First-principles data

ZrNbN2 in P4/mmm by DFT (PBE) (remark: without LO-TO splitting) => highest Γ-point phonon frequency 509 cm^-1
In3Al2GaP3As3 in Cm, -3% [001] uniaxial strain by DFT (PBE) => cell volume per atom 24.8 Å^3/atom
Cs3ScBr6 in Fm-3m by MS2 (remark: doubtful) => directionally averaged hole effective mass (harmonic mean) 2.700 mₑ
cubic rubidium magnesium fluoride by DFT (PBEsol) (remark: doubtful) => directionally averaged hole effective mass (harmonic mean) 2.465 mₑ
PtNiSi in P6_3/mmc by DFT (PBEsol) => volumetric mass density 12.59 g cm⁻³, average distance from each atom to its closest neighbor 2.421 Å, cell length a 3.980 Å, length of lattice vector c 5.421 Å, mean bond length between the Pt site and its 14 nearest neighbours 2.674 Å
KO4Cl in F-43m by PET-OMat-S (machine-learned potential) => frequency of the lowest Γ-point optical mode (negative values denote imaginary frequencies) -75.92 cm^-1
Se3O4 in Pmmm by PBE+D3(BJ) => calculated energy gap 0.00 eV
PbSbO3 in Fm-3m by r2SCAN meta-GGA (remark: doubtful: it includes the strain energy of another functional's geometry) => formation energy per atom -1.33 eV per atom
ordered GaSe0.5S0.5, sheet by PBE+D3(BJ) (remark: doubtful) => E_vac − E_CBM 3.72 eV
ScNbInC in P-6m2 by PET-OMat-S (machine-learned potential) => cell volume per atom 17.1 Å^3/atom
KCu2TaSe4 in Ama2, (010) biaxial strain, ε = +1% by PET-MAD-S 1.6 (machine-learned potential) => cell volume per atom 26.5 Å^3/atom; vs experiment: unstrained KCu2TaSe4 (Ama2): volume 25.52 Å³/atom (diffraction)
ordered InGa0.5Al0.5O3 in R3 by DFT (PBE) => frequency of the lowest Γ-point optical mode (negative values denote imaginary frequencies) 134.7 cm^-1
m-hafnia, (001) biaxial strain, ε = +4.5% by PET-OMat-S (machine-learned potential) => E_strain 53.73 meV atom⁻¹, mean biaxial stress (tension positive) 15.22 GPa
SiO2 in P6222 by PBE+D3 (remark: doubtful: it includes the strain energy of another functional's geometry) => relative energy E_rel (reference: P3221 structure) 24.17 meV atom⁻¹
CoNiC2O6 in R-3, (10-10) biaxial strain, ε = -0.8% by DFT (PBE) => highest spin magnetic moment among all atomic sites 2.564 Bohr magnetons, E_strain 0.943 meV atom⁻¹, mean biaxial stress (tension positive) -1.690 GPa
ordered Si0.5Ge0.5 in P3m1 by GFN1-xTB (tight binding) => cell volume per atom 23.2 Å^3/atom